crystal	space group	theory	result	expt.
Li₃(SO₄)Br	P6₃mc	DFT-r2SCAN	calculated smallest direct gap 6.43 eV	-
AgGeI3	P3m1	DFT-HSE06	calculated smallest direct gap 1.23 eV	-
BiNbO₃Cl₂	C2/m	HSE06+D3	calculated smallest direct gap 3.13 eV; mass per unit volume 5.39 g/cc; energy relative to competing phases 139 meV/atom	-
ZnP₂H₂	C2	DFT-HSE06	calculated smallest direct gap 2.74 eV	-
TaReO6	Fm-3m	DFT-HSE06	calculated smallest direct gap 1.60 eV	-
Cs₂SnBrF₅	I4mm	DFT-HSE06	calculated smallest direct gap 5.29 eV	-
half-Heusler HfIrSb	-	DFT-HSE06	calculated smallest direct gap 1.74 eV	-
RbBi2Br7	P-1	DFT-HSE06	calculated smallest direct gap 3.74 eV	-
ReTeSe	F4̄3m	DFT-HSE06	calculated smallest direct gap 1.12 eV	-
Rb₂MgSiTe₄	I4̄2m	DFT-HSE06	calculated smallest direct gap 2.24 eV	-
matlockite-type PbBrF	-	DFT-HSE06	calculated smallest direct gap 3.51 eV	-
tetradymite-type Bi2Te2Se	R-3m	DFT-HSE06	calculated smallest direct gap 0.76 eV	band gap 0.3 eV (kawazulite, rhombohedral tetradymite-type, single crystal, 295 K, infrared reflectance with Kramers-Kronig analysis)
SrAgSb	P4/nmm	DFT-HSE06	calculated smallest direct gap 0.22 eV	-
KAl₃Ti₂O₉	P3̄	DFT-HSE06	calculated smallest direct gap 5.16 eV	-
AlBO₃	C2/c	DFT-r2SCAN	calculated smallest direct gap 7.72 eV	-
Ca2Al6O11	P42/mnm	DFT-r2SCAN	calculated smallest direct gap 5.21 eV	-